First-principles data

With PBEsol, we obtain for α-Fe a volume of 11 Å³ per atom. Measurements on it find a volume of 11.70 Å³/atom (8 K, diffraction). Calculations on NiPtFe2 in #123 ((3+3) SL) with EAM (force field) (remark: doubtful: it relaxed to a cell whose proportions differ from the given one's by over 8%) yield a volume of 12 Å³ per atom. Calculations on InGaPAs in Pmm2 with PBE yield a volume of 25 Å³ per atom. With rev-vdW-DF2, we obtain for W2S3Te in P3m1 a volume of 20 Å³ per atom. Calculations on TiMo2RuN2 in Imm2 with PBEsol yield a volume of 12 Å³ per atom. With PET-OMAD-S (machine-learned potential), we obtain for BaLaAl4 in #191 a volume of 26 Å³ per atom. With PBEsol, we obtain for GaB2N3 in P3m1 a volume of 8 Å³ per atom. With PBE, we obtain for CsK3Hg4Sb4 in P2/m a volume of 38 Å³ per atom. Calculations on KAlF4 in #119 with PBEsol yield a volume of 15 Å³ per atom. In experiments on KAlF4 (P4/mbm), the volume is 13.04 Å³/atom (diffraction). With CHGNet 0.3.0 (machine-learned potential), we obtain for tausonite (SrTiO3) a volume of 12 Å³ per atom. In experiments on SrTiO3 (Pm-3m), the volume is 11.85 Å³/atom (diffraction). Calculations on ThBi3 in #221 with PET-OMat-S (machine-learned potential) yield a volume of 31 Å³ per atom. Calculations on Co2FeSi in #225 with PBE yield a volume of 11 Å³ per atom. Calculations on InGaSeS in #6 ((3+3) SL) with PBEsol yield a volume of 22 Å³ per atom. Calculations on Co2Ni2SiGe3 in Pm (1 + 1 superlattice) with vdW-DF-cx yield a volume of 13 Å³ per atom. With MACE-MPA-0 (machine-learned potential), we obtain for A15 V3Si in #223 a volume of 13 Å³ per atom. In the lab, it shows a volume of 13.24 Å³/atom (diffraction). Calculations on HfZr3N4 in #65 with PBEsol yield a volume of 12 Å³ per atom.